Calculations on orthorhombic RbInPo in Cmcm with PBEsol yield an average DOS within approximately ±0.2 eV of the Fermi level of 0.104 states/eV per atom.
With HSE06, we obtain for tetragonal PrAlGe in I41md an average DOS within approximately ±0.2 eV of the Fermi level of 0.107 states/eV per atom, a spin polarization near the Fermi level of 22.93 % and a largest single-site spin moment (m_max) of 2.004 μB. In experiments on it, the ordered moment is 2.29 μB (for Pr, at 1.6 K, by neutron diffraction, on a powder).
Calculations on the (110) surface of HfV2WN2 in P4mm (4.3 Å film) with MS1 yield an average DOS within approximately ±0.2 eV of the Fermi level of 0.882 states/eV per atom.
Calculations on the trigonal TiPt3Si6(11-20) surface in P3m1 (7.6 Å film) with r2SCAN+SOC yield an average DOS within approximately ±0.2 eV of the Fermi level of 0.411 states/eV per atom.
With HSE06, we obtain for the (100) surface of Ca5LaN4 in C2/m (22.7 Å film) an average DOS within approximately ±0.2 eV of the Fermi level of 0.198 states/eV per atom.
With TM, we obtain for the tetragonal CsRh2As2(1 0 1) surface in I4/mmm (7.7 Å film) an average DOS within approximately ±0.2 eV of the Fermi level of 0.726 states/eV per atom.
Calculations on a (101)-oriented slab of Ta3WMn2 (about 12 Å thick ({310} on the underlying cubic axes), with Fe for the outermost Mn) with PBEsol yield an average DOS within approximately ±0.2 eV of the Fermi level of 0.851 states/eV per atom, a spin polarization near the Fermi level of -0.65 % and a largest single-site spin moment (m_max) of 1.314 μB.
Calculations on the rhombohedral GeSi6C(11-20) surface in R3m (7.4 Å film) with r2SCAN+SOC yield an average DOS within approximately ±0.2 eV of the Fermi level of 0.190 states/eV per atom.